Simulation summary

At the PET-MAD-S 1.6 (machine-learned potential) level, ordered Cd$_{0.5}$Hg$_{0.5}$S$_{0.5}$Se$_{0.5}$ in No. 156 shows a volume of 27.5 Å³ per atom.
According to DFT-PBEsol, ordered In$_{0.25}$Al$_{0.75}$As in No. 8 has a volume of 24.1 Å³ per atom.
At the DFT-PBEsol level, Co$_5$Gd in No. 191 (remark: not the ground state) shows a volume of 13.2 Å³ per atom. Experiment gives it a volume of 14.12 Å³/atom (diffraction).
According to DFT (LDA), Cd5STe4 in Imm2 has a volume of 31.5 Å³ per atom.